DFT results

zinc-blende CdTe was studied in DFT (r2SCAN), where its compression modulus equals 41 GPa. Measurements on it find a bulk modulus of 42 GPa (zincblende, powder, high-pressure XRD).
Within DFT (PBE), zinc-blende InP (F-43m) is found to have a compression modulus of 61 GPa. In experiments on it, the bulk modulus is 72.5 GPa.
Within DFT (PBEsol), WSnS4 (Imma) is found to have a compression modulus of 33 GPa.
Within PET-OMat-S (machine-learned potential), InSc2N3 (Immm) is found to have a compression modulus of 179 GPa.
La4Se3S (Pm-3m) was studied in PET-OMat-S (machine-learned potential), where its compression modulus equals 67 GPa.
Pb2AlNbO6 (P4/mmm) was studied in PET-OMat-S (machine-learned potential), where its compression modulus equals 168 GPa.
Within GFN1-xTB (tight binding), ordered W0.5Mo0.5SSe (P-6m2) is found to have a compression modulus of 54 GPa.
Within DFT (PBE), zinc-blende GaSb is found to have a compression modulus of 45 GPa. Experimentally, it has a bulk modulus of 57 GPa.
Within MACE-MPA-0+D3(BJ) (machine-learned potential), Rb2CdSeSO6 (R-3m) (R-3m order with 100% unlike pairs) is found to have a compression modulus of 45 GPa.
Within MACE-MPA-0 (machine-learned potential), Ta4TiNbC2N4 (P3m1) is found to have a compression modulus of 309 GPa.
Within PET-MAD-S 1.6+D3(BJ) (machine-learned potential), ordered InTe0.25Se0.375S0.375 (P3m1) is found to have a compression modulus of 29 GPa.
Within DFT (PBE), hexagonal ZnTe (P63mc) is found to have a compression modulus of 43 GPa. Experimentally, ZnTe (F-43m) has a bulk modulus of 52 GPa.